1. AlGaO3 [R3c]: MACE-MPA-0 (machine-learned potential) Voigt–Reuss–Hill shear modulus 116.4 GPa, Hill-averaged Young's modulus 296.7 GPa, single-crystal elastic constant C11 408.0 GPa, single-crystal elastic constant C12 165.6 GPa, single-crystal elastic constant C13 119.4 GPa, single-crystal elastic constant C33 360.5 GPa
2. ZrTiGe2O8 [Immm]: rigid-ion Morse (force field) Voigt–Reuss–Hill shear modulus 135.0 GPa, Hill-averaged Young's modulus 345.8 GPa, E_mix (ref. TiGeO4 and ZrGeO4, both Cmmm) 13.37 meV/atom
3. B1 calcium sulphide: r2SCAN Voigt–Reuss–Hill shear modulus 43.93 GPa, Hill-averaged Young's modulus 106.3 GPa, single-crystal elastic constant C11 136.9 GPa, single-crystal elastic constant C12 23.02 GPa, single-crystal elastic constant C44 36.89 GPa, Voigt-Reuss-Hill Poisson ratio ν_VRH 0.210
4. ZB indium(III) phosphide: PBEsol+D3 Voigt–Reuss–Hill shear modulus 31.66 GPa, Hill-averaged Young's modulus 82.58 GPa, single-crystal elastic constant C11 96.72 GPa, single-crystal elastic constant C12 57.02 GPa, single-crystal elastic constant C44 43.30 GPa, Voigt-Reuss-Hill Poisson ratio ν_VRH 0.304; vs experimental value: shear modulus 34.3 GPa (isotropic average of measured elastic constants), Young's modulus 92 GPa (zincblende, single crystal, 300 K, any direction within (111) plane, derived from measured elastic constants, ultrasound velocity), C11 102.2 GPa (zinc-blende, single crystal, 298 K, average of three measurements, ultrasound velocity), C12 56.1 GPa, C44 46 GPa, Poisson's ratio 0.369 (zincblende, 300 K, stress and strain within {111} plane; derived from measured elastic constants, ultrasonic wave velocity)
5. KTiZrSnO6 [Cm]: MACE-MPA-0 (machine-learned potential) Voigt–Reuss–Hill shear modulus 17.78 GPa, Hill-averaged Young's modulus 47.11 GPa, maximum phonon frequency at Γ (simulation cell) 801.8 1/cm, Voigt-Reuss-Hill Poisson ratio ν_VRH 0.325, speed of sound (longitudinal, polycrystalline) 4.696 km s⁻¹, isotropic aggregate V_S 2.391 km s⁻¹
6. ordered Ga0.4Al0.6P0.8As0.2 [R3m]: PET-OMat-S (machine-learned potential) Voigt–Reuss–Hill shear modulus 46.51 GPa, Hill-averaged Young's modulus 116.0 GPa, single-crystal elastic constant C11 146.3 GPa, single-crystal elastic constant C12 46.24 GPa, single-crystal elastic constant C13 36.16 GPa, single-crystal elastic constant C33 156.1 GPa
7. LiFe2ZnAs2 [Pmma]: PET-OMat-S (machine-learned potential) Voigt–Reuss–Hill shear modulus 46.14 GPa, Hill-averaged Young's modulus 119.2 GPa, Voigt-Reuss-Hill Poisson ratio ν_VRH 0.291, speed of sound (longitudinal, polycrystalline) 4.947 km s⁻¹, isotropic aggregate V_S 2.684 km s⁻¹, Debye temperature from elastic constants 366.3 K
8. ordered Ta0.25Nb0.75SiC2 [I-4m2]: PET-OMat-S (machine-learned potential) Voigt–Reuss–Hill shear modulus 44.06 GPa, Hill-averaged Young's modulus 122.4 GPa, maximum phonon frequency at Γ (simulation cell) 705.5 1/cm, E_mix (ref. NbSiC2 and TaSiC2, both P-4m2) 0.653 meV/atom
9. SrMgO4 [P21/c]: MACE-MPA-0 (machine-learned potential) Voigt–Reuss–Hill shear modulus 36.50 GPa, Hill-averaged Young's modulus 97.67 GPa, maximum phonon frequency at Γ (simulation cell) 871.2 1/cm, Voigt-Reuss-Hill Poisson ratio ν_VRH 0.338, speed of sound (longitudinal, polycrystalline) 6.196 km s⁻¹, isotropic aggregate V_S 3.066 km s⁻¹
10. Al2InB3N6 [P31m]: PET-MAD-S 1.6 (machine-learned potential) Voigt–Reuss–Hill shear modulus 79.65 GPa, Hill-averaged Young's modulus 214.8 GPa, maximum phonon frequency at Γ (simulation cell) 1072 1/cm, Voigt-Reuss-Hill Poisson ratio ν_VRH 0.348, speed of sound (longitudinal, polycrystalline) 8.781 km s⁻¹, isotropic aggregate V_S 4.239 km s⁻¹
11. CaNiZnP2 [I-4m2]: PET-OMat-S (machine-learned potential) Voigt–Reuss–Hill shear modulus 28.20 GPa, Hill-averaged Young's modulus 74.79 GPa, single-crystal elastic constant C11 159.5 GPa, single-crystal elastic constant C12 44.18 GPa, single-crystal elastic constant C13 59.00 GPa, single-crystal elastic constant C33 65.22 GPa
12. Ba2TiSnO6 [Fm-3m]: LDA Voigt–Reuss–Hill shear modulus 112.0 GPa, Hill-averaged Young's modulus 278.4 GPa, E_mix (ref. BaSnO3 and BaTiO3, both Pm-3m) -8.783 meV/atom, Voigt-Reuss-Hill Poisson ratio ν_VRH 0.243, speed of sound (longitudinal, polycrystalline) 6.911 km s⁻¹, isotropic aggregate V_S 4.027 km s⁻¹
13. ZrSnS4 [P2/m]: PET-OMat-S+D3(BJ) (machine-learned potential) Voigt–Reuss–Hill shear modulus 22.75 GPa, Hill-averaged Young's modulus 57.35 GPa, Voigt-Reuss-Hill Poisson ratio ν_VRH 0.260
14. ordered HgSe0.25Te0.25S0.5 [Pmm2]: PBEsol (remark: doubtful) Voigt–Reuss–Hill shear modulus 13.46 GPa, Hill-averaged Young's modulus 37.19 GPa, Voigt-Reuss-Hill Poisson ratio ν_VRH 0.381, speed of sound (longitudinal, polycrystalline) 2.995 km s⁻¹, isotropic aggregate V_S 1.313 km s⁻¹, Debye temperature from elastic constants 144.4 K
15. MnFeNi2 [P4/mmm]: MEAM (force field) Voigt–Reuss–Hill shear modulus 66.41 GPa, Hill-averaged Young's modulus 176.2 GPa, single-crystal elastic constant C11 227.3 GPa, single-crystal elastic constant C12 138.0 GPa, single-crystal elastic constant C13 136.2 GPa, single-crystal elastic constant C33 247.1 GPa
16. ordered AlP0.75As0.25 [Cm]: PET-MAD-S 1.6 (machine-learned potential) Voigt–Reuss–Hill shear modulus 45.56 GPa, Hill-averaged Young's modulus 114.0 GPa